Simulation summary

BaTiV2O8 (space group I-4m2) was studied in SevenNet-l3i5 (machine-learned potential) (remark: without LO-TO splitting), where its maximum zone-center phonon frequency (no LO-TO splitting) equals 869 cm⁻¹.
Within PET-MAD-S 1.6+D3(BJ) (machine-learned potential), ordered In$_{0.75}$Ga$_{0.25}$Se$_{0.5}$S$_{0.5}$ (space group #156) (pressurized to 6 GPa) (remark: without LO-TO splitting) is found to have a maximum zone-center phonon frequency (no LO-TO splitting) of 327 cm⁻¹.
α-SnO (space group P4/nmm) (+1% biaxial strain in the (001) plane) was studied in PBE+D3(BJ) (remark: without LO-TO splitting), where its maximum zone-center phonon frequency (no LO-TO splitting) equals 434 cm⁻¹.
Within DFT-LDA, antimony tritelluride (space group #166) (remark: without LO-TO splitting) is found to have a maximum zone-center phonon frequency (no LO-TO splitting) of 168 cm⁻¹. In experiments on Sb2Te3 (R-3m), the highest zone-centre phonon is 165 cm⁻¹ (rhombohedral, Raman spectroscopy).
ordered ZnSe$_{0.5}$Te$_{0.5}$ (space group #160) was studied in DFT-LDA (remark: without LO-TO splitting), where its maximum zone-center phonon frequency (no LO-TO splitting) equals 231 cm⁻¹.
Within GGA-PBEsol, NaReO4 (space group I41/a) (+3.6% biaxial strain in the (001) plane) (remark: without LO-TO splitting) is found to have a maximum zone-center phonon frequency (no LO-TO splitting) of 961 cm⁻¹.
Within DFT-LDA, In4S5Se (space group C2) (+1% uniaxial strain along [100]) (remark: without LO-TO splitting) is found to have a maximum zone-center phonon frequency (no LO-TO splitting) of 335 cm⁻¹.
Within GGA-PBE, InAlN2 (space group Pmn21) (remark: without LO-TO splitting) is found to have a maximum zone-center phonon frequency (no LO-TO splitting) of 704 cm⁻¹.
B2 MgLa (space group Pm-3m) (-3% biaxial strain in the (001) plane) was studied in PET-OMAD-S (machine-learned potential) (remark: without LO-TO splitting), where its maximum zone-center phonon frequency (no LO-TO splitting) equals 196 cm⁻¹.
Within GGA-PBEsol, LiLaIn$_6$ (space group #123) (+1% strain applied along the [110] axis) (remark: doubtful: the k-mesh, or the interpolation on it, may be too coarse; without LO-TO splitting) is found to have a maximum zone-center phonon frequency (no LO-TO splitting) of 223 cm⁻¹.
ScFeTe$_3$ (space group #221) was studied in PET-OMat-S (machine-learned potential) (remark: without LO-TO splitting), where its maximum zone-center phonon frequency (no LO-TO splitting) equals 205 cm⁻¹.
SbAsP$_2$ (space group #1) (sheared by +2.25% between the [010] and [100] axes) was studied in MACE-MPA-0+D3(BJ) (machine-learned potential) (remark: without LO-TO splitting), where its maximum zone-center phonon frequency (no LO-TO splitting) equals 275 cm⁻¹.
Cd$_3$HgZn$_2$Se$_6$ (space group #156) was studied in PET-MAD-S 1.6+D3(BJ) (machine-learned potential) (remark: without LO-TO splitting), where its maximum zone-center phonon frequency (no LO-TO splitting) equals 235 cm⁻¹.
Within MACE-MPA-0 (machine-learned potential), ZnTe (space group P6422) (remark: without LO-TO splitting) is found to have a maximum zone-center phonon frequency (no LO-TO splitting) of 178 cm⁻¹. In the lab, ZnTe (F-43m) shows a highest zone-centre phonon of 176.8 cm⁻¹ (inelastic neutron scattering at room temperature).
Within GGA-PBEsol, LiSb2 (space group Cmcm) (remark: without LO-TO splitting) is found to have a maximum zone-center phonon frequency (no LO-TO splitting) of 306 cm⁻¹.
CdHgSSe (space group R3m) was studied in optB88-vdW (remark: without LO-TO splitting), where its maximum zone-center phonon frequency (no LO-TO splitting) equals 255 cm⁻¹.
ReSSe (space group #187) was studied in PBE+D3(BJ) (remark: without LO-TO splitting), where its maximum zone-center phonon frequency (no LO-TO splitting) equals 341 cm⁻¹.
Within Stillinger-Weber (force field), zinc-blende CdSe (space group F-43m) (-0.75% biaxial strain in the (111) plane) (remark: without LO-TO splitting) is found to have a maximum zone-center phonon frequency (no LO-TO splitting) of 262 cm⁻¹. As measured, unstrained CdSe (zincblende, F-43m) has a zone-centre TO phonon of 169 cm⁻¹ (300 K).
Within PET-MAD-S 1.6 (machine-learned potential), ordered Sn$_{0.25}$Ge$_{0.75}$ (space group #156) (sheared by +3% between the [1-100] and [11-20] axes) (remark: without LO-TO splitting) is found to have a maximum zone-center phonon frequency (no LO-TO splitting) of 273 cm⁻¹.
Within GGA-PBEsol, InAlP2 (space group P3m1) (on the lattice of GaAlP2) (remark: without LO-TO splitting) is found to have a maximum zone-center phonon frequency (no LO-TO splitting) of 478 cm⁻¹.
ordered Mg$_{0.5}$Cd$_{0.25}$Zn$_{0.25}$O (space group #123) was studied in MACE-MPA-0 (machine-learned potential) (remark: without LO-TO splitting), where its maximum zone-center phonon frequency (no LO-TO splitting) equals 535 cm⁻¹.
ScAl$_3$O$_6$ (space group #148) was studied in GGA-PBEsol (remark: without LO-TO splitting), where its maximum zone-center phonon frequency (no LO-TO splitting) equals 704 cm⁻¹.
Hg2NBr (space group R3m) (at 8 GPa) was studied in PET-OMat-S+D3(BJ) (machine-learned potential) (remark: without LO-TO splitting), where its maximum zone-center phonon frequency (no LO-TO splitting) equals 464 cm⁻¹.
Within SevenNet-l3i5 (machine-learned potential), antifluorite sodium selenide (remark: without LO-TO splitting) is found to have a maximum zone-center phonon frequency (no LO-TO splitting) of 165 cm⁻¹.
ordered Si$_{0.5}$Ge$_{0.5}$ (space group #51) was studied in GFN1-xTB (tight binding) (remark: without LO-TO splitting), where its maximum zone-center phonon frequency (no LO-TO splitting) equals 433 cm⁻¹. As measured, Si0.5Ge0.5 (diamond-type random alloy, Fd-3m) has a highest zone-centre phonon of 490 cm⁻¹ (film, 300 K, Raman scattering).
ordered In$_{0.375}$Ga$_{0.5}$Al$_{0.125}$Te (space group #156) was studied in PET-OMat-S+D3(BJ) (machine-learned potential) (remark: without LO-TO splitting), where its maximum zone-center phonon frequency (no LO-TO splitting) equals 371 cm⁻¹.
Within r²SCAN+SOC, osbornite (titanium mononitride) (remark: without LO-TO splitting) is found to have a maximum zone-center phonon frequency (no LO-TO splitting) of 523 cm⁻¹.
Zr$_3$Sn (space group #225) (with the lattice vectors of Ti$_3$Sn) was studied in PET-OMat-S (machine-learned potential) (remark: without LO-TO splitting), where its maximum zone-center phonon frequency (no LO-TO splitting) equals 239 cm⁻¹.
Pb6S5Se (space group P-6m2) was studied in GGA-PBEsol (remark: without LO-TO splitting), where its maximum zone-center phonon frequency (no LO-TO splitting) equals 229 cm⁻¹.
Within PBE+D3(BJ), 1T-niobium ditelluride (space group #164) (remark: without LO-TO splitting) is found to have a maximum zone-center phonon frequency (no LO-TO splitting) of 259 cm⁻¹. Measurements on NbTe2 (monoclinic distorted 1T, C2/m) find a highest zone-centre phonon of 254.1 cm⁻¹ (Raman spectroscopy).
Within PET-OMat-S (machine-learned potential), Ni3Zn3GaPb (space group Amm2) (remark: without LO-TO splitting) is found to have a maximum zone-center phonon frequency (no LO-TO splitting) of 223 cm⁻¹.
platinum diselenide (space group #164) (with the lattice vectors of SnSe$_2$) was studied in rev-vdW-DF2 (remark: without LO-TO splitting), where its maximum zone-center phonon frequency (no LO-TO splitting) equals 214 cm⁻¹.